rock salt CdS (-1% biaxial strain in the (001) plane) was studied in SCAN+rVV10, where its strain energy per atom equals 2.714 meV/atom and its mean in-plane stress (negative in compression) equals -1.710 GPa.

BeO in No. 216 was studied in WC, where its average volume per atom equals 7 Å^3/atom. As measured, BeO (P63mc) has a volume of 6.90 Å³/atom (diffraction).